As measured, BaMgC2O6 (R-3c) at ambient pressure has a = 5.021, c = 33.581 Å (single crystal, 293 K, single-crystal X-ray diffraction). As measured, BaMgC2O6 (norsethite) at ambient pressure has a density of 3.84 g/cm³ (calculated from X-ray cell). We ran DFT (PBE) on norsethite BaMgC2O6 in R-3c (at 8 GPa) and found that its lattice parameter a is 4.992 Å, its unit cell dimension c is 31.80 Å, its crystallographic density Dx is 4.088 g/cm3, its average nearest-neighbor distance is 1.507 Å, its shortest O–neighbor distance in the first coordination shell is 1.289 Å and its distance from O to its farthest first-shell neighbor is 1.289 Å.